First-principles data

Experiment gives Bi2Te3 (R-3m) a bulk modulus of 37.4 GPa (at room temperature). Bi2Te3 (C2/m) was studied in rev-vdW-DF2 (remark: doubtful: it relaxed to a cell whose proportions differ from the given one's by over 8%), where its bulk modulus B equals 27 GPa.